Computed values

Formula; Symmetry; Case; Functional; Remark; Calculated band gap E_g [eV]; experiment
Yb4Sb2O; I4/mmm; on the lattice of Yb4As2O; r²SCAN; 4f levels left out; 0.44; -
MgZn3Te4; P-43m; -; evGW@r2SCAN; -; 2.75; MgZn3Te4 (alloy, F-43m): band gap = 2.4 eV (UV-vis-NIR transmittance)